| crystal | symmetry | measured | functional | cell volume per atom [A^3/atom] |
|---|---|---|---|---|
| rocksalt KCl | No. 225 | volume = 30.94 Å³/atom (diffraction) | PET-OMAD-S (machine-learned potential) | 30 |